Computed values

HSE06@PBE gives Ag<sub>2</sub>TeO<sub>3</sub> [Pma2, #28] a computed minimum direct band gap of 2.802 eV. HSE06@PBE predicts that a two-dimensional crystal of Bi<sub>2</sub>Te<sub>3</sub> has an ionisation energy of 5.62 eV. optB88-vdW gives BiSbSe<sub>2</sub>Te [R3m, #160] a G<sub>H</sub> of 21.13 GPa, a VRH-averaged elastic modulus E of 52.69 GPa, a c<sub>11</sub> of 78.09 GPa, a c<sub>12</sub> of 21.19 GPa and a c<sub>13</sub> of 22.17 GPa. LDA predicts that tausonite (SrTiO<sub>3</sub>) (-0.8% (001) biaxial strain) has an ε<sub>∞</sub> (isotropic average) of 6.373. Measurements on unstrained SrTiO3 (cubic perovskite, Pm-3m) find an electronic permittivity of 5.1 (single crystal, ellipsometry). PBEsol gives L10 CoPt [P4/mmm, #123] a lowest optical-branch frequency at the BZ center (negative for an imaginary mode) of 162.2 cm-1. PBEsol predicts that Ti<sub>8</sub>CN<sub>3</sub> [C222, #21] (+3% (001) biaxial strain) has a longest center-to-vertex distance in the C coordination polyhedron of 2.091 Å and an out-of-plane strain normal to (001) of -2.224 %. PBEsol predicts that YRu3Si2 [P6/mmm] (remark: doubtful) has a DOS within ~0.2 eV of E<sub>F</sub> of 0.794 states/eV per atom. PBE+D3(BJ) gives ZnO [F-43m] (-0.8% uniaxial strain along [111]) a ΔE vs. the undeformed cell of 0.412 meV per atom and a uniaxial stress σ (positive in tension) of -1.260 GPa. PBE0 predicts that SrAl2TiO6 [R32] (at 3 GPa) has a computed minimum direct band gap of 4.004 eV. PBEsol gives TiSiC<sub>2</sub> [P3m1, #156] a ΔH<sub>f</sub> of -0.16 eV/atom. WC predicts that LiPt<sub>4</sub>Au<sub>2</sub>Cd [Pmmm, #47] (+1.2% (001) biaxial strain) has a DOS within ~0.2 eV of E<sub>F</sub> of 0.499 states/eV per atom. r²SCAN predicts that Ta2NbCN2 [Cm] (Cm order with 44% unlike pairs) (remark: doubtful: it includes the strain energy of another functional's geometry) has a ΔH<sub>f</sub> of -1.05 eV/atom.